We ran r²SCAN+rVV10 on Rb2NaBiCl6 (R-3, no. 148) and found that its volume is 29.9 Å³/atom.
We ran r2SCAN on Li2CoAs (P4/nmm, no. 129) and found that its volume is 12.5 Å³/atom.
When TiO2 (Cmmm, no. 65) is calculated with r2SCAN, the volume is 11.2 Å³/atom. When TiO2 (P42/mnm) is measured, the volume is 10.40 Å³/atom (diffraction).
When KNaAgBi (P2_1/c, no. 14) is calculated with r²SCAN+rVV10, the volume is 29.3 Å³/atom.
When BaIn2 (P6/mmm, no. 191) is calculated with r2SCAN, the volume is 36.3 Å³/atom.
We ran r2SCAN on CuBeSi (F-43m) and found that its volume is 12.5 Å³/atom.
We ran r2SCAN on ZnThN2 (R-3m) and found that its volume is 18.2 Å³/atom.
We ran r2SCAN on La3MgN (Pm-3m) and found that its volume is 27.8 Å³/atom.
We ran r2SCAN on AgBi2S3Cl (P21/m) and found that its volume is 24.7 Å³/atom. Experiment gives AgBi2S3Cl (P21/m) a volume of 23.39 Å³/atom (diffraction).
We ran r2SCAN on PaRuGa2 (Cmcm, no. 63) and found that its volume is 18.2 Å³/atom.
We ran r²SCAN+rVV10 on Zn(NH3)CN2 (Cc) and found that its volume is 11.5 Å³/atom.
When Pa3Pt2P3 (R3m, no. 160) is calculated with r2SCAN, the volume is 19.9 Å³/atom.